Simulation summary

crystal; space group; system; functional; remark; theoretical Eg [eV]; expt.
Cu3Al2; C2/m; (001) plane strained biaxially by +0.5%; PBEsol; -; 0.00; unstrained Cu3Al2 (δ): band gap 0 eV (metallic, no gap)
SiSSe; -; two-dimensional structure; HSEsol; -; 1.36; -
Bi2ScAlO6; P4/mmm; -; r2SCAN; -; 1.30; -
ZrTi3O8; C222; -; HSE03; -; 3.49; -
Zr2NbN3; P-6m2; -; LDA; -; 0.00; -
ScIn3Ga2N6; Cm; -; PBEsol; -; 0.78; -
α-Sr3P2O8; -; uniaxial [11-20] strain of +2%, laterally clamped; WC; -; 5.50; -
2H-lead diiodide; P-3m1; -; GW (G0W0@LDA); -; 3.12; band gap 2.57 eV (hexagonal)
Na2H2OTe; Pm; -; PBE; -; 1.46; -
MgCdZn2O4; Imm2; -; HSE06+D3(BJ); doubtful: the cells may differ in a second way, such as a distortion that only some of them made, so their differences needn't come from the stated change; 1.99; -
Ag2CuSn; P21/m; +3% biaxial strain in the (001) plane; PBEsol; -; 0.00; -
Li3VO4; Pmn21; +0.8% uniaxial strain along [010]; r2SCANh; -; 5.18; unstrained Li3VO4 (Pmn21): optical gap 3.87 eV (single crystal, UV-visible transmission edge)
silicon dioxide; Pna2_1; (001) plane strained biaxially by +1.5%; HSE06@PBE; -; 7.33; unstrained SiO2 (phase not stated): band gap 9.0 eV (300 K)
WCo2Al; P4/mmm; same cell size and shape as NbCo2Al; r2SCAN; -; 0.00; -
GaAs; Pa-3; on the lattice of InAs; HSE06; -; 0.00; unstrained GaAs (phase not stated): band gap 1.43 eV (E0 gap)
NaLiS2; P6_3/mmc; biaxially strained by +2.25% in the (0001) plane, cell otherwise fixed; r2SCAN; -; 1.41; -